Computed values

| crystal | symmetry | case | functional | remark | result | observed |
|---|---|---|---|---|---|---|
| fcc cobalt | - | - | LDA | - | bulk modulus 286 GPa | bulk modulus 182 GPa (300 K) |
| Ge4N4OS | Cm | -3% biaxial strain in the (001) plane, other dimensions held | HSE06@PBE | - | calculated band gap 4.3 eV | - |
| CuGaSeTe | I2$_1$2$_1$2$_1$, #24 | - | r2SCAN | - | calculated smallest direct gap 0.538 eV | CuGaSeTe (I-42d): band gap 1.4 eV (film, optical transmittance and reflectance) |
| ordered HfI$_{1.5}$Br$_{1.5}$ | Pm, #6 | - | PBE+D3(BJ) | doubtful | volume 33 Å³ per atom | - |
| InGaAlN$_3$ | Imm2, #44 | - | PBEsol | - | formation energy -0.7 eV per atom | - |
| hexagonal zinc telluride | P6$_3$mc, #186 | - | PBE0@PBE | - | calculated band gap 2.7 eV | ZnTe (P63mc): band gap 2.3 eV (nanostructure, micro-photoluminescence of single nanowires at room temperature) |
| ordered Al$_{0.25}$Ga$_{0.75}$N | Pm-3m, #221 | - | SevenNet-0 (machine-learned potential) | - | longitudinal speed of sound in a polycrystal 8.158 km/s; transverse speed of sound in a polycrystal 4.071 km/s; elastic Debye temperature 644.6 K | - |
| ordered Ba$_{0.5}$Ca$_{0.5}$Zr$_{0.5}$Ti$_{0.5}$O$_3$ | F-43m, #216 | - | PBEsol | doubtful | hole mass (harmonic mean over directions) 1.177 m_e | - |
| YAg$_2$ | I4/mmm, #139 | - | MS2 | doubtful: it includes the strain energy of another functional's geometry | formation energy -0.3 eV per atom | formation enthalpy -79.8 kJ/mol, or -0.2757 eV/atom (high-temperature direct synthesis calorimetry) |
| spinel CdY$_2$Se$_4$ | Fd-3m, #227 | - | PBE | - | volume 29 Å³ per atom | - |
| ordered Hf$_{0.25}$Zr$_{0.75}$N | C2/m, #12 | - | r2SCAN | - | formation energy -2.0 eV per atom | - |
| MoO$_3$ (molybdenum trioxide) | - | free-standing 2D crystal | LDA | - | ionization potential 8.6 eV | - |
| AgPbAs | P4$_2$/mmc, #131 | - | PET-OMAD-S (machine-learned potential) | - | formation energy 0.2 eV per atom | - |
| GaTe | - | sheet | PBE | - | lattice constant a 4.128 Å; mean distance to the nearest neighbour 2.589 Å; height between the outermost atoms 5.025 Å; shortest distance from Te to its first shell of neighbours 2.703 Å; longest distance from Te to its first shell of neighbours 2.703 Å | - |
| Ba$_4$VRuO$_8$ | P4/mmm, #123 | - | r2SCAN | - | calculated gap between filled and empty bands at the mesh's k-points, which can be wider than the band gap (0 if under 0.1 eV) 0.00 eV | - |
| Hf2ZrCN2 | P3m1 | - | PBEsol | - | density of states within about 0.2 eV of the Fermi level 0.280 states/eV per atom | - |